Q: What does HSE give for orthorhombic ZnGeAsP in Pmc2_1?
A: The mean atomic volume is 21 Å³/atom.

Task: estimate the r²SCANh result for trigonal AlNb2 in P-3m1.
Answer: mean atomic volume 17 Å³/atom

Task: estimate the r²SCAN+rVV10 result for rhombohedral In2PbSe4 in R-3m.
Answer: mean atomic volume 26 Å³/atom

Q: What does r²SCAN+U give for layered CoLiO2 in R-3m (temperature: 300)?
A: The lattice thermal conductivity along the most conductive direction at 300 K (BTE, r2SCAN+U) is 41.23 W/m-K, the smallest principal value of the r2SCAN+U lattice thermal conductivity tensor at 300 K is 8.49 W/m-K, the r2SCAN+U anisotropy ratio (max/min) of the lattice thermal conductivity at 300 K is 4.9, the average κL at 300 K without isotope scattering (r2SCAN+U, phonon BTE) is 30.75 W/m-K, the r2SCAN+U average phonon linewidth-to-frequency ratio at 300 K is 1.4 % and the proportion of κ_lat due to intermode phonon tunnelling at 300 K (Boltzmann transport, r²SCAN+U) is 1 %.

Q: What does HSE give for orthorhombic TaFrB2O6 in Pmn2_1?
A: The theoretical minimum direct band gap is 5.26 eV and the theoretical band gap in the presence of spin-orbit coupling is 4.92 eV.

As measured, Ag2S (β) has an electron mass of 0.23 m_e.
Q: What does r²SCAN+rVV10 give for Ag2S in Cmcm?
A: The CBM effective mass is 0.28 m0.

Q: What does r²SCAN give for monoclinic MoNbCsO6 in Cc?
A: The formation energy from the elements is -2.5 eV per atom.

Task: estimate the r²SCAN+rVV10 result for tetragonal NiCa2N2 in I4/mmm.
Answer: formation energy from the elements -0.9 eV per atom

Task: estimate the r²SCAN result for GaB2P3O12 in C2.
Answer: r2SCAN Boltzmann-transport lattice thermal conductivity κl along the best-conducting direction at 300 K 13.95 W/m-K, phonon mean free path at 50% cumulative lattice thermal conductivity at 300 K (BTE, r2SCAN) 36.4 nm, direction-averaged phonon thermal conductivity of the isotopically pure crystal at 300 K from the Boltzmann transport equation with r2SCAN 11.54 W/m-K and Γ_4ph/Γ_total of heat-carrying phonons at 300 K (r2SCAN, BTE) 17 %

Q: What does r²SCAN give for cubic Y2SiI in Fd-3m?
A: The formation energy from the elements is -1.0 eV per atom.

Q: What does r²SCAN+rVV10 give for monoclinic Y3C4Br2 in C2/m?
A: The formation energy from the elements is -1.0 eV per atom.

Task: estimate the r²SCAN result for tetragonal Bi2LaLi in P4/nmm.
Answer: formation energy from the elements -0.9 eV per atom

Task: estimate the r²SCAN result for TaO(PO4) in Pna21.
Answer: optical dielectric constant calculated with r2SCAN 3.42

Task: estimate the r²SCAN+rVV10 with independent particles and G0W0's gap, where absorption reaches 1 per μm result for hexagonal TaNaTe2 in P6_3/mmc (remark: by direct transitions alone, 0.35 eV above the indirect gap).
Answer: photon energy at which the absorption coefficient reaches 1 μm⁻¹ 1.13 eV

Task: estimate the a calculation of effective masses (r²SCAN on HSE06's structure, without spin-orbit coupling) result for Ba2InTaO6 in Fm-3m.
Answer: hole effective mass in the lightest direction 2.13 m0, effective hole mass mh* along the direction of largest mass 2.13 m0, VB1–VB2 splitting at the VBM 0.00 eV, smallest vertical gap to the next band up among states near the conduction band edge 0.00 eV, minimum splitting between the top two valence bands near the VBM 0.00 eV and splitting between the spin-up and spin-down conduction band minima 0.00 eV

Q: What does HSE give for tetragonal CdZnSe4C4N4 in I-4?
A: The theoretical minimum direct band gap is 4.44 eV.

Q: What does r²SCAN give for hexagonal Ru3Zr3SiAs2 in P-62m?
A: The ωp,min over all directions is 2.31 eV, the max. eigenvalue of the ωp tensor is 4.90 eV, the rms Fermi velocity is 3.54 10⁵ m/s, the resistivity scaling figure of merit ρ0 × λ is 16.1 10⁻¹⁶ Ω m², the best-axis ρλ product is 8.3 10⁻¹⁶ Ω m² and the product of bulk resistivity and mean free path along the least favourable axis is 30.2 10⁻¹⁶ Ω m².

Task: estimate the r²SCAN+rVV10 result for monoclinic SiF2 in C2/m.
Answer: D_calc 2.47 g cm⁻³ and cohesive energy 4.83 eV per atom

Task: estimate the GGA-PBEsol result for SrMg2Al2 in I4/mmm (wavelength: 300, thickness: 10).
Answer: minimum plasma frequency over polarization directions 4.97 eV, optical reflectivity at a wavelength of 300 nm 75 %, negative of the ratio of the real to the imaginary part of the permittivity at 300 nm 1.91, CIELAB lightness 85, CIELAB a* -2 and CIE b* -3

Q: What does Boltzmann equation in PET-MAD, on a structure that the potential relaxed and DFT didn't give for orthorhombic SnCs2Sb2 in Ibam (temperature: 300)?
A: The fractional contribution of the wave-like channel to κph at T = 300 K from the BTE using a machine-learning potential (MLP) is 9 %, the MLIP-BTE ratio of four-phonon to total scattering for heat-conducting modes at T = 300 K is 14 % and the Λ50 at 300 K (phonon BTE, MLIP) is 18.7 nm.

Q: What does HSE give for InAl2P3 in Imm2?
A: The theoretical minimum direct band gap is 2.32 eV.

Task: estimate the r²SCAN+rVV10 result for cubic TiTlLi3Se4 in P-43m.
Answer: theoretical bandgap 2.5 eV

Q: What does a calculation of effective masses (r²SCAN on HSE06's structure, without spin-orbit coupling) give for cubic Ag3AsO4 in P-43n?
A: The hole effective mass in the lightest direction is 1.90 m0, the effective hole mass mh* along the direction of largest mass is 1.90 m0, the VB1–VB2 splitting at the VBM is 0.32 eV, the smallest vertical gap to the next band up among states near the conduction band edge is 4.15 eV, the minimum splitting between the top two valence bands near the VBM is 0.21 eV and the direction-averaged effective mass of electrons or holes, whichever is heavier (r2SCAN) is 1.90 m0.

Task: estimate the HSE result for tetragonal ZnCdGe2P4 in I-4.
Answer: net spin moment 0.0 μ_B/atom

Q: What does r²SCAN+rVV10 give for orthorhombic KNa2B3F12 in C222?
A: The formation energy from the elements is -3.2 eV per atom.

Task: estimate the an independent-particle absorption spectrum (r²SCAN, shifted to HSE06's gap) result for SrTi2SnO6 in R3m.
Answer: Δn(589 nm) 0.173, refractive index at 589 nm 2.51 and theoretical blueshift of the optical absorption onset from the electronic band gap 0.31 eV

Q: What does r²SCAN give for MgB2C2 in Pbcn?
A: The formation energy from the elements is -0.2 eV per atom.

As measured, Re2LaSi2 (Imma) has a volume of 18.08 Å³/atom (diffraction).
Task: estimate the PBEsol, at 300 K with vibrations result for orthorhombic Re2LaSi2 in Imma.
Answer: V(300 K) from PBEsol including phonons 18.24 Å³/atom

Task: estimate the r²SCAN result for hexagonal Na2O2 in P-62m.
Answer: maximum thickness-mode coupling k_t² for longitudinal bulk acoustic waves 0.6 %, maximum longitudinal piezoelectric strain coefficient 2.4 pC/N, maximum longitudinal piezoelectric constant e33 0.17 C/m2, highest e31,f of a substrate-clamped film 0.23 C/m2, maximum longitudinal piezoelectric voltage coefficient 56.1 mV m/N and largest ratio of the squared effective piezoelectric coefficient e31,f to the absolute permittivity 1.2 GPa

Task: estimate the r²SCAN result for tetragonal Rh2RbP2 in I4/mmm.
Answer: ρph(300 K) along the best-conducting direction (r2SCAN) 13.85 micro-ohm cm, ratio of the largest to the smallest principal resistivity calculated with r2SCAN 20.75, Ziman resistivity ρe-ph at T = 77 K (r²SCAN) 2.43 micro-ohm cm, r2SCAN phonon-limited TCR at 300 K 0.39 % per K, Drude momentum relaxation time at T = 300 K calculated with r²SCAN 20.4 fs and r2SCAN plasma frequency 3.44 eV

Q: What does PBEsol, quasi-harmonic to first order give for tetragonal RuZrSi3 in I4mm?
A: The average linear thermal expansion coefficient at 300 K (PBEsol) is 10.4 10⁻⁶/K, the PBEsol mean coefficient of linear thermal expansion (CLTE) between 300 and 1000 K is 11.2 10⁻⁶/K, the Grüneisen γ (PBEsol, 300 K) is 1.95 and the (∂P/∂T)_V at 300 K from PBEsol is 4.55 MPa/K.

Q: What does HSE give for Ba3Co(CN)3 in R-3c?
A: The theoretical bandgap is 0.1 eV.